{"formula": "scandium iodide ScI3", "sg": "P-31m, #162", "xc": "PET-OMAD-S+D3(BJ) (machine-learned potential)", "K0 [GPa]": 18}
{"formula": "L12 Nb3Si", "measured": "volume 18.79 Å³/atom (diffraction)", "xc": "r²SCAN", "volume per atom [Å^3/atom]": 17.0}
{"formula": "Li2CaTa2O7", "sg": "I4/mmm", "xc": "r²SCAN", "volume per atom [Å^3/atom]": 11.7}
{"formula": "cobalt nickel boride CoNi2B3", "sg": "C2/m, #12", "case": "at 3 GPa", "xc": "PBEsol", "DOS near EF (about ±0.4 eV) [states/eV per atom]": 0.366}
{"formula": "gallium aluminum nitride GaAl3N4", "sg": "P-4m2, #115", "case": "at 20 GPa", "xc": "MACE-MPA-0+D3(BJ) (machine-learned potential)", "volume per atom [Å^3/atom]": 9.8}
{"formula": "cesium yttrium mercury selenide CsYHgSe3", "sg": "Cmcm, #63", "case": "under biaxial strain of -1% in the (001) plane", "xc": "r²SCAN", "direction-averaged hole mass mh (harmonic mean) [m₀]": 0.487, "energy difference ΔE with respect to the unstrained lattice [meV per atom]": 1.297, "⟨σ∥⟩ (tension positive) [GPa]": -0.607}
{"formula": "InGa3Sb4", "sg": "P3m1", "xc": "r²SCAN", "mass density [g/cm³]": 5.522, "nearest-neighbor distance averaged over all atoms [Å]": 2.691, "unit cell dimension a [Å]": 4.399, "lattice constant c [Å]": 29.11, "average distance from the Sb site to its 4 nearest neighbors [Å]": 2.707}
{"formula": "CdHgSTe", "sg": "P3m1, #156", "xc": "Stillinger-Weber (force field)", "min. optical phonon freq. at Γ (imag. as negative) [cm^-1]": 60.08}
{"formula": "lanthanum yttrium oxide La5YO9", "sg": "P3m1, #156", "case": "biaxially strained by +2.4% in the (0001) plane, cell otherwise fixed", "xc": "PBE", "energy difference ΔE with respect to the unstrained lattice [meV per atom]": 16.90, "⟨σ∥⟩ (tension positive) [GPa]": 6.817}
{"formula": "CGe9", "sg": "Cm, #8", "case": "under biaxial strain of +1.5% in the (010) plane", "xc": "PET-MAD-S 1.6 (machine-learned potential)", "energy difference ΔE with respect to the unstrained lattice [meV per atom]": 4.666, "⟨σ∥⟩ (tension positive) [GPa]": 2.386}
{"formula": "AsNaSe2", "sg": "R-3m, #166", "xc": "PBEsol", "min. optical phonon freq. at Γ (imag. as negative) [cm^-1]": 86.03}
{"formula": "LiRuCd2", "sg": "Fm-3m", "xc": "PBE", "remark": "doubtful", "DOS near EF (about ±0.2 eV) [states/eV per atom]": 0.580}
{"formula": "Al8SSe7", "sg": "P3m1, #156", "xc": "PBE+D3(BJ)", "mass density [g/cm³]": 3.450, "nearest-neighbor distance averaged over all atoms [Å]": 2.434, "unit cell dimension a [Å]": 3.708, "lattice constant c [Å]": 32.37, "average distance from the Al site to its 4 nearest neighbors [Å]": 2.467}
{"formula": "intermetallic RuCo6", "sg": "Cmcm, #63", "xc": "PET-OMat-S (machine-learned potential)", "volume per atom [Å^3/atom]": 12.0}
{"formula": "monoclinic GaInO3", "case": "-0.5% uniaxial deformation along [010]", "measured": "unstrained GaInO3 (β-Ga2O3 type, C2/m): band gap 3.3 eV (approximate)", "xc": "HSE06@PBE", "calculated smallest direct gap [eV]": 3.459}
{"formula": "TaNb2CP2", "sg": "Cm", "xc": "AM05", "volume per atom [Å^3/atom]": 14.2}
{"formula": "ScYN2", "sg": "P4/mmm", "xc": "PBEsol", "formation energy from the elements [eV per atom]": -1.90}
{"formula": "hafnium titanium zirconium sulfide HfTiZr2S8", "sg": "C222, #21", "case": "under biaxial strain of -1.5% in the (100) plane", "xc": "PET-OMat-S (machine-learned potential)", "energy difference ΔE with respect to the unstrained lattice [meV per atom]": 2.272, "⟨σ∥⟩ (tension positive) [GPa]": -1.032}
{"formula": "barium calcium zirconium oxide BaCaZr2O6", "sg": "Amm2, #38", "xc": "PBEsol", "me* [m₀]": 0.66}
{"formula": "hafnium zirconium oxide HfZr3O8", "sg": "P-42m, #111", "case": "under biaxial strain of -2% in the (110) plane", "xc": "GW (G0W0@PBEsol)", "calculated smallest direct gap [eV]": 5.742}
{"formula": "BaO2", "sg": "Pnma", "measured": "BaO2 (tetragonal, I4/mmm): density 5.43 g/cm³", "xc": "r²SCAN", "mass density [g/cm³]": 5.629, "nearest-neighbor distance averaged over all atoms [Å]": 1.820, "unit cell dimension a [Å]": 8.598, "b lattice parameter [Å]": 5.367, "lattice constant c [Å]": 4.330, "smallest separation between any barium atom and another atom [Å]": 2.501}
{"formula": "ThNi2", "sg": "Fd-3m", "xc": "PBEsol", "remark": "without LO-TO splitting", "highest phonon wavenumber at q = 0 (without LO–TO splitting) [cm^-1]": 252}
{"formula": "lithium niobium bismuth oxide Li2NbBiO6", "sg": "R3, #146", "case": "under biaxial strain of +4.5% in the (0001) plane", "xc": "optB88-vdW", "volume per atom [Å^3/atom]": 13.2}
{"formula": "potassium titanium selenide KTiSe2", "sg": "R3m, #160", "case": "under biaxial strain of -4.5% in the (0001) plane", "xc": "PET-OMat-S (machine-learned potential)", "volume per atom [Å^3/atom]": 23.0}